## Al₂Ga₂B₃As₇ (R3m), (0001)-plane biaxial strain: -1.5%
DFT-PBEsol results
mean atomic volume: 18.3 Å3/atom

## Ge6SSe2Te3 (C2/m)
HSE06@PBE results
theoretical bandgap energy: 0.55 eV

## orthorhombic bismuth selenide, +1.5% [010] uniaxial strain, lateral dimensions fixed
DFT (r2SCAN) results
orientationally averaged effective hole mass (harmonic average): 0.558 mₑ
strain-induced change in total energy: 1.417 meV atom⁻¹
uniaxial stress (+ tensile, − compressive): 1.062 GPa
experiment: unstrained Bi2Se3 (R-3m): hole mass 0.25 m_e (density-of-states, from transport)

## ZrPbAl₂O₆ (R3)
G0W0+BSE results
median energy of optical transitions: 8.246 eV

## Mg2STe (I-42d)
DFT (LDA) results
compression modulus: 48 GPa

## Pt₂Co (I4₁/amd), spin polarisation off
DFT-PBEsol results
mean atomic volume: 13.4 Å3/atom

## MgSr₂I₆ (C2/m)
rev-vdW-DF2 results
lowest zone-center optical phonon frequency (negative if imaginary): 14.92 cm^-1

## ZrMgTe₂ (P6₃/mmc), under 2 GPa
hybrid DFT (HSE06) results
ΔV/V: -2.661 %

## CaScAgTe3 (Cmcm)
DFT-PBEsol results
remark: doubtful: the gap is so narrow that the bands may be inverted
electron effective mass: 0.59 mₑ

## Nb₂PtS₆ (P1̄), atomic ordering with P1̄ symmetry
r2SCAN+D3(BJ) results
remark: doubtful: the cell's symmetry or starting geometry may have kept it from a lower structure
E − E(C2/m ordering): 0.483 meV atom⁻¹

## Ti6PtIn (Pm-3), at 1.5 GPa
hybrid DFT (HSE06) results
mean atomic volume: 16.5 Å3/atom

## NbAlLu₂O₇ (Cm), (001)-plane biaxial strain: +1.6%
HSE06@PBE results
theoretical bandgap energy: 6.03 eV

## Zn2ScPN4 (I-4)
DFT-PBEsol results
ρ: 4.845 g/cm³
average nearest-neighbor distance: 1.808 angstrom
unit-cell edge length a: 4.462 angstrom
c-axis length: 9.047 angstrom
mean distance between the scandium site and the 4 closest atoms: 2.065 angstrom

## SnCs₂GeI₆ (R3m), +2% strain applied along the [112̄0] axis
DFT-PBEsol results
unit-cell edge length a: 8.475 angstrom
c-axis length: 41.22 angstrom
ρ: 4.680 g/cm³
average nearest-neighbor distance: 3.198 angstrom
shortest Sn–neighbor distance in the first coordination shell: 3.037 angstrom
longest Sn–X distance (X = first-shell neighbor): 3.092 angstrom

## LiNbSe3 (R-3)
DFT-PBEsol results
compression modulus: 32 GPa

## Hg₇MgS₄Se₄ (P3m1)
N12 results
mean atomic volume: 27.2 Å3/atom

## Al₂PtCo₃ (Cm)
hybrid DFT (HSE06) results
density of electronic states g(E) within roughly 0.2 eV on either side of the Fermi level: 0.270 states/eV per atom
degree of spin polarisation around EF: -7.62 %
largest atomic spin magnetic moment: 1.912 Bohr magnetons

## Ga₂Co₅Mn (I4/mmm)
PBEsol+SOC results
net magnetic moment μ: 1.11 μB per atom

## CH₃SiNO (Pnma)
rVV10 results
electron effective mass: 1.06 mₑ

## RhCoCr₆ (P4̄m2)
optPBE-vdW results
remark: doubtful
net magnetic moment μ: 0.15 μB per atom

## PbMg₂F₆ (P3̄1m)
DD-RSH-CAM results
theoretical bandgap energy: 9.40 eV

## SnRuSr₂O₆ (P4/mmm)
DFT-PBEsol results
unit-cell edge length a: 3.950 angstrom
c-axis length: 8.121 angstrom
ρ: 6.435 g/cm³
average nearest-neighbor distance: 2.143 angstrom

## TiCa₄N₄ (P1̄), -3% strain applied along the [001] axis
MACE-MPA-0 (machine-learned potential) results
mean atomic volume: 15.8 Å3/atom
experiment: unstrained TiCa4N4 (P-1): volume 15.77 Å³/atom (diffraction)

## Zr5O8 (R-3m)
DFT (LDA) results
remark: doubtful: it includes the strain energy of another functional's geometry
E_form: -3.33 eV per atom

## sodium hydroxide (R3m)
HSE03 results
theoretical smallest valence-to-conduction band gap at the same k-point: 5.023 eV

## antimony trisulfide (Fddd)
DFT (r2SCAN) results
threshold energy for strong absorption (10 per micrometer): 1.183 eV
589 nm reflectivity: 39.98 %
index of refraction n for 589 nm light: 4.043
optical extinction coefficient at a wavelength of 589 nm: 1.231
index of refraction n for 193 nm light: 1.011
optical extinction coefficient at a wavelength of 193 nm: 1.717
experiment: Sb2S3 (Pnma): refractive index 3.308 (at 1550 nm, crystalline state, ellipsometry)

## Cr₂Lu₂C₃ (C2/m), (100)-plane biaxial strain: -0.8%
PET-MAD-S 1.6 (machine-learned potential) results
mean atomic volume: 12.4 Å3/atom

## SnSb₂O₆ (P3̄1m)
DFT (LDA) results
remark: doubtful: it includes the strain energy of another functional's geometry
E_form: -1.67 eV per atom

## Pt4SiGe3 (Pm), -2% biaxial strain in the (100) plane
MACE-MPA-0 (machine-learned potential) results
mean atomic volume: 16.1 Å3/atom

## HfZr2S6 (C2/m)
MACE-MPA-0+D3(BJ) (machine-learned potential) results
E_form: -1.66 eV per atom

## Ga3In4As4Sb3 (R3m)
DFT (r2SCAN) results
mean atomic volume: 28.7 Å3/atom

## GaScHf₆N (F4̄3m)
DFT (r2SCAN) results
E_form: -0.46 eV per atom